DFT results

Q: What does r2SCAN+D3(BJ) give for Na4SSe (P4/mmm) (+2% biaxial strain in the (001) plane, other dimensions held)?
A: The lowest q = 0 optical phonon frequency ν_opt (minus sign if imaginary) is 120.8 cm^-1.

Q: What does CHGNet 0.3.0 (machine-learned potential) give for monoclinic Si6C5Ge (Cm, No. 8) (+1.6% uniaxial deformation along [001])?
A: The strain energy is 1.578 meV/atom and the uniaxial stress σ (positive in tension) is 2.838 GPa.

Task: estimate the MACE-MPA-0 (machine-learned potential) result for monoclinic TiZr2Pb3O9 (Pm, No. 6).
Answer: formation energy from the elements -2.54 eV per atom

Task: estimate the r²SCAN result for orthorhombic CoSc3C4 (Immm, No. 71).
Answer: lattice constant a 3.441 Å, unit-cell parameter b 4.322 Å, lattice parameter c 11.94 Å, calculated density 4.523 g/cm3, average nearest-neighbor distance ⟨d_NN⟩ 1.871 Å and shortest Sc–neighbor distance in the first coordination shell 2.365 Å
When CoSc3C4 (Immm) is measured, a = 3.395, b = 4.375, c = 11.997 Å (high-temperature orthorhombic, single crystal, 300 K, single-crystal X-ray diffraction, on the paper's own axes).

Q: What does GGA-PBE give for hexagonal WNbTe4 (P-6m2, No. 187) (+3% [1-100] uniaxial strain, lateral dimensions fixed)?
A: The calculated VBM–CBM gap is 0.00 eV.

Q: What does GFN1-xTB (tight binding) give for rhombohedral AgMo6S8 (R-3, No. 148) (+1.5% [1-100] uniaxial strain, lateral dimensions fixed)?
A: The near-Fermi-level density of states (DOS, window half-width ≈ 0.4 eV) is 0.770 states/eV per atom, the strain energy is 1.071 meV/atom and the uniaxial stress σ (positive in tension) is 1.107 GPa.

Q: What does GGA-PBEsol give for cubic sodium selenoantimonate (I-43m, No. 217) (-1% biaxial strain parallel to (001))?
A: The cell volume per atom is 25.1 Å3/atom.
When unstrained Na3SbSe4 (I-43m) is measured, the volume is 26.38 Å³/atom (diffraction).

Task: estimate the GGA-PBEsol result for monoclinic Ni3IrSi4 (Pm, No. 6) (+1.5% biaxial strain parallel to (010)).
Answer: calculated VBM–CBM gap 0.00 eV

Task: estimate the GGA-PBE result for monoclinic AlGaMn4B4 (C2/m, No. 12).
Answer: total magnetic moment per atom 0.17 Bohr magnetons per atom

Task: estimate the GGA-PBEsol result for trigonal MoCrN2 (P-3m1, No. 164) (+1% biaxial strain parallel to (0001)).
Answer: cell volume per atom 9.0 Å3/atom

Q: What does RPBE give for rhombohedral Ti8C5 (R-3m, No. 166) (+0.75% uniaxial deformation along [0001])?
A: The near-Fermi-level density of states (DOS, window half-width ≈ 0.4 eV) is 0.509 states/eV per atom.

Q: What does GGA-PBEsol give for cubic SiNi3 (Pm-3m, No. 221) (remark: doubtful)?
A: The near-Fermi-level density of states (DOS, window half-width ≈ 0.2 eV) is 0.452 states/eV per atom.